DFT results

Experiment gives AgTlTe2 (I-4m2) a formation enthalpy of -62.1 kJ/mol (298 K, EMF).
Task: estimate the vdW-DF3-opt2 result for AgTlTe$_{2}$ [I$\bar{4}$m2, No. 119].
Answer: formation enthalpy 0.0 eV/atom

Experiment gives LiBr (Fm-3m) a C44 of 19.1 GPa (rock salt, single crystal).
Task: estimate the rev-vdW-DF2 result for rock salt lithium bromide.
Answer: C$_{33}$ 49.5 GPa, C$_{44}$ 20.3 GPa and C$_{66}$ 20.3 GPa

When SnS2 (P-3m1) is measured, the smallest direct gap is 2.88 eV (CdI2 type, single crystal, forbidden direct transitions, optical absorption).
Q: What does G₀W₀@r²SCAN give for berndtite (stannic sulfide) [P$\bar{3}$m1, No. 164] (lattice parameters and atomic positions from r2SCAN+rVV10)?
A: The computed minimum direct band gap is 3.04 eV.

Experiment gives Sn2Fe3 (R-3m) a net moment of 1.18 μB/atom (roughly, at 5 K).
Q: What does r2SCAN give for kagome Sn$_{2}$Fe$_{3}$?
A: The net spin moment is 1.5 Bohr magnetons per atom.

In the lab, YB4 (P4/mbm) shows a volume of 10.16 Å³/atom (diffraction).
Task: estimate the PET-OMATPES (a learned potential that was trained on r²SCAN), at its own relaxed structure and not DFT's result for YB4 [P4/mbm].
Answer: V/N 10 Å³/atom

Experiment gives AgI (P63mc) a band gap of 2.8 eV.
Q: What does DD-r²SCANH with spin-orbit coupling give for beta-silver monoiodide [P6$_{3}$mc, No. 186] (lattice parameters and atomic positions from r2SCAN+rVV10)?
A: The computed bandgap energy is 3.0 eV.

Q: What does HSEsol give for AlTa$_{4}$C$_{3}$ MAX phase (remark: the same as without the splitting, since it is a metal in HSEsol)?
A: The highest zone-center phonon frequency with LO-TO splitting is 714 1/cm.

Task: estimate the r²SCAN+rVV10 result for chalcopyrite FeAgSe$_{2}$.
Answer: formation enthalpy -0.3 eV/atom

Q: What does r2SCAN give for Pd$_{2}$EuSi$_{2}$ [I4/mmm, No. 139]?
A: The cohesive energy is 4.79 eV/atom.

In experiments on Li2O (Fm-3m), the band gap is 8.0 eV (single crystal).
Q: What does vdW-DF2 give for α-dilithium oxide?
A: The computed bandgap energy is 5.3 eV.

In the lab, Cr2O3 (R-3c) shows a formation enthalpy of -268.8 kcal/mol, or -2.331 eV/atom (298 K).
Q: What does PBE+D3 give for alpha-chromium sesquioxide?
A: The formation enthalpy is -2.0 eV/atom.

Experimentally, GaP (F-43m) has a zone-centre LO phonon of 403 cm⁻¹ (approximate, 430 nm particles with bulk-like spectrum, Raman scattering).
Q: What does r2SCAN give for gallium monophosphide?
A: The highest zone-center phonon frequency with LO-TO splitting is 397 1/cm and the Γ-point LO phonon wavenumber is 397 1/cm.